When MgGeN2 (Pna21) is measured, the band gap is 4.28 eV (film, optical transmittance). With hybrid DFT (HSE06), we obtain for MgGeN2 (I-42d) a theoretical minimum direct band gap of 3.96 eV and a theoretical fundamental gap including spin–orbit effects of 3.96 eV.
With r²SCAN+rVV10, we obtain for CsCuAs (C2/m) a C11 of 37.7 GPa, a C12 of 6.9 GPa, a C13 of 17.6 GPa, a C22 of 100 GPa, a C23 of 7.0 GPa and a C33 of 36.5 GPa.
Calculations on Th2AlSi2 (Immm) with DFT (r2SCAN) yield a Th 6d electron count per atom (filled states) of 2.9, a centroid of the occupied Th 6d PDOS (EF = 0) of -2.48 eV, a Th 5f electron count per atom (filled states) of 0.5, a centroid of the occupied Th 5f PDOS (EF = 0) of -1.70 eV, an Al 3p electron count per atom (filled states) of 2.0 and a centroid of the occupied Al 3p PDOS (EF = 0) of -3.30 eV.
With r²SCAN+U, we obtain for Ce3UO8 (R-3m) a DOS at the Fermi level of 0.44 per eV per atom.
Calculations on Ta4WC5 (R-3m) with DFT (r2SCAN) yield a free-carrier plasma energy without interband screening of 6.83 eV, a minimum Drude plasma frequency over polarization directions of 6.60 eV, a −ε′/ε″ (633 nm) of 1.1, a solar energy absorption of an opaque layer of 28 %, a visible transmittance T_vis at a film thickness of 10 nm of 39 % and a hyperbolic bandwidth of 0.00 eV.
With hybrid DFT (HSE06), we obtain for C20H13ClO2S (P-1) a theoretical minimum direct band gap of 3.42 eV and a theoretical fundamental gap including spin–orbit effects of 3.36 eV.
Calculations on Ti4W2C3P3 (C2/c) with DFT (r2SCAN) yield a mean Bader atomic volume of titanium of 8.5 Å^3, a mean Bader atomic volume of tungsten of 12.9 Å^3, a mean Bader atomic volume of carbon of 11.8 Å^3 and a mean Bader atomic volume of phosphorus of 18.2 Å^3.
Calculations on KNaAgBr3 (P2_1/m) with r²SCAN+rVV10 yield an energy spacing of the two uppermost valence bands of 0.01 eV.